Q: What does HSE give for Ga3AlN4 [No. 156]?
A: The computed lowest direct bandgap is 3.679 eV.
As measured, Ga3AlN4 (alloy, P63mc) has a band gap of 3.95 eV (film, 106 nm, 300 K, spectroscopic ellipsometry).

Q: What does GGA-PBE give for FePtAs [No. 189] (-3.6% biaxial strain in the (0001) plane, other dimensions held)?
A: The net spin moment is 0.84 Bohr magnetons per atom.

Q: What does GGA-PBE give for LiGaAsCl [No. 24] (-1% biaxial strain in the (010) plane) (remark: doubtful)?
A: The maximum first-shell Ga–neighbour separation r_max is 2.649 angstrom.

Q: What does DFT-LDA give for IrAg [No. 166]?
A: The E_f is 0.37 eV per atom.

Q: What does MACE-MPA-0 (machine-learned potential) give for ZnPbCl6 [No. 148]?
A: The elastic constant C44 is 13.83 GPa, the VRH Poisson's ratio is 0.244, the polycrystalline longitudinal sound velocity is 3.005 km s⁻¹, the polycrystalline shear wave velocity is 1.748 km s⁻¹ and the Θ_D (elastic) is 194.4 K.

Task: estimate the GGA-PBE result for Pb2ZrTiO6 (lead zirconate titanate 50/50) [No. 38].
Answer: ΔE relative to the Pmm2 configuration 4.233 meV per atom

Task: estimate the DFT-LDA result for Li3CrS4 [No. 215].
Answer: E_f -0.95 eV per atom

Q: What does GGA-PBE give for SnSi7 [No. 215]?
A: The volume is 22.1 Å^3/atom.

Task: estimate the GFN1-xTB (tight binding) result for hcp Ag [P63/mmc].
Answer: wavenumber of the lowest-lying optical phonon at the Brillouin zone centre (negative if imaginary) 65.92 cm-1

Task: estimate the PBE+D3(BJ) result for a nanosheet of In2Te3 (indium sesquitelluride).
Answer: average DOS within approximately ±0.2 eV of the Fermi level 0.400 states/eV per atom

Task: estimate the GGA-PBEsol result for Ca2AsCl [P3m1].
Answer: computed lowest direct bandgap 1.716 eV

Q: What does GGA-PBE give for BeHg2Cd2Te5 [R3m]?
A: The computed band gap is 0.00 eV.

Task: estimate the GGA-PBE result for BaPbTeSe [No. 160] (+0.5% uniaxial strain along [0001]).
Answer: elastic strain energy 0.087 meV per atom and uniaxial stress σ (positive in tension) 0.170 GPa

Task: estimate the GGA-PBEsol result for half-Heusler ErNiSb [No. 216] (-1.5% biaxial strain in the (001) plane).
Answer: mean Fermi speed 0.931 10⁵ m/s, largest atomic spin magnetic moment 2.636 Bohr magnetons, elastic strain energy 6.158 meV per atom and mean biaxial stress (tension positive) -3.345 GPa

Task: estimate the PET-MAD-S 1.6 (machine-learned potential) result for Y2ScInN4 [C2/m].
Answer: volume 13.3 Å^3/atom

Q: What does HSE06@PBE give for 3R-MoSSe [No. 160]?
A: The computed band gap is 1.14 eV.
In the lab, MoSSe (Janus 1H monolayer, P3m1) shows an optical gap of 1.75 eV (monolayer, 77 K, photoluminescence).

Q: What does GGA-PBE give for Ta3O2 [No. 39]?
A: The ρ_calc is 13.17 g/cc, the mean distance to the closest neighbouring atom is 2.192 angstrom, the unit-cell parameter a is 6.898 angstrom, the lattice parameter b is 15.64 angstrom, the lattice constant c is 5.373 angstrom and the mean first-shell distance at the O site is 2.186 angstrom.

Task: estimate the MACE-MPA-0 (machine-learned potential) result for BaSr2Sn3O9 [No. 123].
Answer: volume 14.1 Å^3/atom

Task: estimate the MACE-MPA-0 (machine-learned potential) result for Ba3SrSn2O8 [Amm2].
Answer: E_f -2.48 eV per atom

Task: estimate the r²SCAN result for a sheet of GeBi2Te4 (remark: without LO-TO splitting).
Answer: highest Γ-point phonon frequency 154 cm-1

Task: estimate the PBE+D3(BJ) result for InGaSe2 [R3m] (+2% biaxial strain in the (0001) plane).
Answer: volume 27.4 Å^3/atom

Task: estimate the r²SCAN result for η-AuSn4 [No. 68] (+0.5% biaxial strain in the (001) plane).
Answer: average DOS within approximately ±0.2 eV of the Fermi level 0.411 states/eV per atom, elastic strain energy 0.486 meV per atom and mean biaxial stress (tension positive) 0.508 GPa

Task: estimate the GGA-PBEsol result for Cu3In5Sn3Sb [Amm2] (+1.6% uniaxial strain along [010], other dimensions held).
Answer: mean distance to the closest neighbouring atom 2.746 angstrom, d_min(In–first shell) 2.696 angstrom and maximum first-shell In–neighbour separation r_max 3.527 angstrom

Task: estimate the MEAM (force field) result for AlN (aluminium nitride) (at 12 GPa).
Answer: volume 10.0 Å^3/atom
Experimentally, AlN (P63mc) at ambient pressure has a volume of 10.43 Å³/atom (diffraction).